At the PBE+D3(BJ) level, a sheet of BeSiCS (double layer, interlayer rotation 180°, S–S eclipsed across the interface) shows a lattice constant a of 3.207 Å, a mean distance to the nearest neighbour of 1.890 Å, a height between the outermost atoms of 9.218 Å and a spacing of the two layers' centres of 6.074 Å. When AlAs (F-43m) is measured, a = 5.66 Å (zincblende, 291 K) and the density is 3.76 g/cm³ (zincblende, calculated from lattice parameter). At the DFT (PBE) level, AlAs shows a lattice constant a of 5.732 Å, a density of 3.594 g/cm³, a mean distance to the nearest neighbour of 2.482 Å and a mean distance from As to its 4 nearest neighbours of 2.482 Å. According to DFT (PBEsol), GaAgSeTe in P3m1 has a lattice constant a of 3.839 Å, a lattice constant c of 6.869 Å, a density of 7.277 g/cm³, a mean distance to the nearest neighbour of 2.753 Å and a mean distance from Se to its 6 nearest neighbours of 2.739 Å. In experiments on SnFeTi (F-43m), a = 6.33 Å (diffraction). According to DFT (PBE), SnFeTi in F-43m has a lattice constant a of 6.037 Å, a density of 6.713 g/cm³, a mean distance to the nearest neighbour of 2.614 Å and a mean distance from Fe to its 8 nearest neighbours of 2.614 Å. At the rev-vdW-DF2 level, a sheet of CoBr2 (parallel-stacked bilayer, Br on top of Br) shows a lattice constant a of 3.677 Å, a mean distance to the nearest neighbour of 2.566 Å, a height between the outermost atoms of 9.523 Å and a spacing of the two layers' centres of 6.640 Å. According to PBE+D3(BJ), a sheet of TaS2 (two stacked monolayers, same orientation, sulfur over hollow sites) has a lattice constant a of 3.306 Å, a mean distance to the nearest neighbour of 2.470 Å, a height between the outermost atoms of 9.123 Å and a spacing of the two layers' centres of 5.980 Å. At the PBE+D3(BJ) level, a sheet of SnS2 (bilayer, parallel stacking, S above subsurface S) shows a lattice constant a of 3.666 Å, a mean distance to the nearest neighbour of 2.584 Å, a height between the outermost atoms of 8.793 Å and a spacing of the two layers' centres of 5.828 Å. According to PBE+D3(BJ), a sheet of HfSe2 (two layers, parallel, Se over Hf) has a lattice constant a of 3.728 Å, a mean distance to the nearest neighbour of 2.673 Å, a height between the outermost atoms of 9.448 Å and a spacing of the two layers' centres of 6.276 Å. At the rev-vdW-DF2 level, a sheet of BSb (double layer, 180° relative rotation, Sb facing a hollow of the other layer) shows a lattice constant a of 3.668 Å, a mean distance to the nearest neighbour of 2.025 Å, a height between the outermost atoms of 3.441 Å and a spacing of the two layers' centres of 2.608 Å. According to DFT (PBE), Cd2SeTe in P3m1 has a lattice constant a of 4.532 Å, a lattice constant c of 7.419 Å, a density of 5.429 g/cm³, a mean distance to the nearest neighbour of 2.734 Å and a mean distance from Se to its 4 nearest neighbours of 2.724 Å. At the PBE+D3(BJ) level, a sheet of CuI (two layers, turned 180°, I over a hollow) shows a lattice constant a of 4.082 Å, a mean distance to the nearest neighbour of 2.594 Å, a height between the outermost atoms of 10.94 Å and a spacing of the two layers' centres of 7.082 Å. At the DFT (PBEsol) level, CoFe4 in I4/m shows a lattice constant a of 6.270 Å, a lattice constant c of 2.797 Å, a density of 8.527 g/cm³, a mean distance to the nearest neighbour of 2.421 Å and a mean distance from Fe to its 8 nearest neighbours of 2.428 Å. As measured, CdO (Fm-3m) has a = 4.695 Å (298 K) and a density of 8.2 g/cm³ (rock-salt). At the DFT (PBEsol) level, CdO in Fm-3m shows a lattice constant a of 4.690 Å, a density of 8.267 g/cm³, a mean distance to the nearest neighbour of 2.345 Å and a mean distance from Cd to its 6 nearest neighbours of 2.345 Å. Experiment gives GaNb2C (P63/mmc) a = 3.13 Å (H phase (Cr2AlC type)) and a density of 7.73 g/cm³. According to DFT (PBE), GaNb2C MAX phase has a lattice constant a of 3.142 Å, a lattice constant c of 13.61 Å, a density of 7.638 g/cm³, a mean distance to the nearest neighbour of 2.348 Å and a mean distance from Ga to its 12 nearest neighbours of 2.992 Å. At the rev-vdW-DF2 level, a sheet of Si3H shows a lattice constant a of 3.848 Å and a height between the outermost atoms of 10.11 Å. According to PBE+D3(BJ), a sheet of HfSeTe (2L, parallel, top-layer Te over bottom-layer Se) has a lattice constant a of 3.809 Å, a mean distance to the nearest neighbour of 2.735 Å, a height between the outermost atoms of 10.41 Å and a spacing of the two layers' centres of 7.040 Å.